First-principles data

Experimentally, unstrained Ca3WO6 (P21/c) has a volume of 12.91 Å³/atom (diffraction).
Q: What does CHGNet 0.3.0 (machine-learned potential) give for Ca3WO6 (P21/c) (+2.4% uniaxial strain along [100])?
A: The volume per atom is 13.5 Å³/atom.

Task: estimate the HSE12s result for Y5AgSe8 (I-4) (+1.12% shear strain between [001] and [100]).
Answer: calculated energy gap 2.35 eV

Task: estimate the DFT-PBEsol result for ordered Ga<sub>2.5</sub>Al<sub>0.5</sub>N<sub>2</sub>As (Cm, #8).
Answer: calculated energy gap 0.00 eV

Task: estimate the DFT-HSE06 result for ordered SrHf<sub>0.5</sub>Ti<sub>0.5</sub>O<sub>3</sub> (P4/mmm, #123) (at 2.5 GPa).
Answer: strong-absorption onset (α = 10 μm⁻¹) 4.794 eV, reflectance at 589 nm 12.14 %, real part of the complex refractive index at 589 nm 2.070, Im(ñ) at 589 nm 0.000, real part of the complex refractive index at 193 nm 1.927 and Im(ñ) at 193 nm 0.704